DFT results

DFT (r2SCAN) predicts that orthorhombic Li6Ba3Fe3Al3As8P (space group Pmmn, No. 59) has a mean atomic volume of 20.3 Å³ per atom.
Measurements on CuInSe2 (I-42d) find a volume of 24.29 Å³/atom (diffraction). r2SCAN+rVV10 predicts that trigonal CuInSe2 (space group P3m1, No. 156) has a mean atomic volume of 22.0 Å³ per atom.
DFT (r2SCAN) predicts that rhombohedral SrPdF6 (space group R-3, No. 148) has a mean atomic volume of 12.7 Å³ per atom.
DFT (r2SCAN) predicts that tetragonal NaBaAlWO6 (space group P42/mmc, No. 131) has a mean atomic volume of 11.6 Å³ per atom.
DFT (r2SCAN) gives rhombohedral Ti4Ge2N7 (space group R-3m, No. 166) a mean atomic volume of 10.6 Å³ per atom.
DFT (r2SCAN) predicts that monoclinic La3ScGe3 (space group Cc, No. 9) has a mean atomic volume of 26.6 Å³ per atom.
r2SCAN+rVV10 predicts that trigonal MnBe2Sb (space group P3m1, No. 156) has a mean atomic volume of 16.0 Å³ per atom.
r2SCAN+U predicts that triclinic MgTi3O4 (space group P-1, No. 2) has a mean atomic volume of 10.7 Å³ per atom.